Computed values

α-GeTe by LDA → V/N 26.0 Å³ per atom; vs expt.: GeTe (Fm-3m): volume = 27.16 Å³/atom (diffraction)
Sn2SSe (P4/mmm) by PBEsol → elastic constant C44 18.18 GPa
InAlPAs (R3m), -0.5% biaxial strain in the (0001) plane by LDA (remark: without LO-TO splitting) → highest-frequency Γ mode without LO–TO splitting 391 cm^-1
GeSiO4 (C2221), +1% biaxial strain in the (010) plane by r2SCAN → E_strained − E_unstrained 0.421 meV per atom, average in-plane normal stress (+ tensile, − compressive) 0.466 GPa
SnSi3 (P3m1), under 2 GPa pressure by PBEsol → lowest zone-center optical phonon frequency (negative if imaginary) 57.91 cm^-1
NbKO2S (P4mm) by PBEsol (remark: doubtful) → m_h* (harmonic average over directions) 1.336 m₀
NaSr4V3O12 (Im-3m) by r2SCAN → max. atomic spin moment m_s 0.000 μB
NiAs-type BiPt, under 4.5 GPa pressure by PBEsol → unit-cell parameter a 4.309 Å, lattice parameter c 5.442 Å, D_calc 15.34 g/cc, mean distance to the closest neighbouring atom 2.778 Å, minimum first-shell distance around Bi 2.836 Å, distance from Bi to its farthest first-shell neighbor 2.836 Å; vs expt.: BiPt (NiAs type, P63/mmc) at ambient pressure: a = 4.31, c = 5.49 Å
Ge3SO6 (Cmcm), under 2 GPa pressure by rev-vdW-DF2 → unit-cell parameter a 9.763 Å, cell parameter along the b axis 10.62 Å, lattice parameter c 5.466 Å, D_calc 4.057 g/cc, mean distance to the closest neighbouring atom 1.759 Å, minimum first-shell distance around Ge 1.988 Å
SiC (Pmma), under 8 GPa pressure by PET-OMAD-S (machine-learned potential) → V/N 10.1 Å³ per atom; vs expt.: SiC (R3m) at ambient pressure: volume = 10.33 Å³/atom (diffraction)
TaPb2FeO6 (C2/m) by mBJ → net magnetic moment μ 0.50 μB/atom
rhombohedral KIO3, R3 symmetry before relaxation by PBE → calculated smallest direct gap 2.386 eV; vs expt.: KIO3 (P1): optical gap = 4.02 eV (single crystal, 298 K, optical absorption edge)
Al4CuTi (Cmme) by PET-MAD-S 1.6 (machine-learned potential) → formation energy from the elements -0.06 eV/atom
MgSnGe2N4 (Cm), (001) in-plane biaxial strain of +2.4% by PBE (remark: doubtful: the k-points may have missed a band edge, or a crossing of bands) → m_e* 0.63 m₀
SnCdO3 (R32), (11-20) in-plane biaxial strain of +1% by PBE → V/N 13.6 Å³ per atom
Co2GeSi (P21) by PBE → unit-cell parameter a 4.527 Å, cell parameter along the b axis 4.529 Å, lattice parameter c 4.543 Å, D_calc 7.794 g/cc, mean distance to the closest neighbouring atom 2.339 Å, lattice angle β of the conventional cell 90.62 degrees
NbBiCa2O6 (P4/mmm) by PBE → D_calc 5.233 g/cc, mean distance to the closest neighbouring atom 2.229 Å, unit-cell parameter a 4.244 Å, lattice parameter c 8.421 Å, average Ca-site bond length (12 nearest neighbors) 2.995 Å
anatase TiO2, under 6 GPa pressure by GFN1-xTB (tight binding) → calculated bandgap energy 1.70 eV; vs expt.: TiO2 (anatase, I41/amd) at ambient pressure: band gap = 3.2 eV (bulk value)
CrO3 (Ama2), +1.5% uniaxial strain along [001], other dimensions held by r2SCAN → calculated smallest direct gap 2.194 eV; vs expt.: unstrained CrO3 (Ama2): optical gap = 2.0 eV
BiSbO4 (Cmmm) by PBE → calculated bandgap energy 0.82 eV
Ga6P2As3Sb (P3m1) by LDA → calculated bandgap energy 0.00 eV
TaNb3As2N2 (Pmm2) by PET-OMat-S (machine-learned potential) → V/N 14.4 Å³ per atom
Ag3LaSi2 (P6/mmm) by PBE → electronic density of states near the Fermi level (within about 0.2 eV) 0.439 states/eV per atom
Al4YCe (F-43m) by rev-vdW-DF2 → V/N 20.6 Å³ per atom